Computed values

According to DFT (r2SCAN), LuRhPtAu (Pmmm) (on the lattice of ScRhPtAu) (remark: without LO-TO splitting) has a highest zone-center phonon of 195 cm⁻¹.
According to DFT-PBEsol, potassium niobate (P4mm, #99) (-2% [001] uniaxial strain) (remark: without LO-TO splitting) has a highest zone-center phonon of 556 cm⁻¹. In experiments on unstrained KNbO3 (orthorhombic perovskite, Amm2), the highest zone-centre phonon is 602 cm⁻¹ (ceramic, 300 K, Raman scattering).
At the hybrid DFT (HSE06) level, Sr2Cu2SiGe (P-6m2, #187) (remark: without LO-TO splitting) shows a highest zone-center phonon of 278 cm⁻¹.
According to DFT (r2SCAN), Hg2GaAl (C2/m) (on the lattice of Zn2GaAl) (remark: without LO-TO splitting) has a highest zone-center phonon of 304 cm⁻¹.
At the DFT (r2SCAN) level, Pb2CuZnO4 (P4/mmm, #123) (remark: without LO-TO splitting) shows a highest zone-center phonon of 757 cm⁻¹.
According to DFT (r2SCAN), magnesium silicide (Fm-3m, #225) (remark: without LO-TO splitting) has a highest zone-center phonon of 286 cm⁻¹. Experimentally, it has a highest zone-centre phonon of 267 cm⁻¹ (at 300 K).
At the DFT (r2SCAN) level, KNbS2 (P6_3/mmc, #194) (remark: without LO-TO splitting) shows a highest zone-center phonon of 408 cm⁻¹.
According to PET-OMat-S (machine-learned potential), Ge5SSe3Te (R3m, #160) (remark: without LO-TO splitting) has a highest zone-center phonon of 244 cm⁻¹.
At the DFT-PBEsol level, BaCaSe2 (P63/mmc) (remark: without LO-TO splitting) shows a highest zone-center phonon of 239 cm⁻¹.
At the DFT-PBEsol level, Ta3NbN4 (P-6m2) (remark: without LO-TO splitting) shows a highest zone-center phonon of 625 cm⁻¹.
At the DFT (r2SCAN) level, LiRuPdIn (F-43m, #216) (remark: without LO-TO splitting) shows a highest zone-center phonon of 367 cm⁻¹.
According to DFT (LDA), BeZn3S4 (P-43m, #215) (+1.6% [001] uniaxial strain) (remark: without LO-TO splitting) has a highest zone-center phonon of 519 cm⁻¹.
At the SevenNet-0 (machine-learned potential) level, Nb2Ti2CN2 (Imm2, #44) (remark: without LO-TO splitting) shows a highest zone-center phonon of 650 cm⁻¹.
According to MACE-MPA-0 (machine-learned potential), Zn4AlGa3O10 (Fmm2, #42) (remark: without LO-TO splitting) has a highest zone-center phonon of 745 cm⁻¹.
According to HSEsol, InAu2Sb (R-3m) (remark: without LO-TO splitting) has a highest zone-center phonon of 125 cm⁻¹.
According to PET-MAD-S 1.6 (machine-learned potential), TaMoGe2Si2 (Amm2, #38) (remark: without LO-TO splitting) has a highest zone-center phonon of 317 cm⁻¹.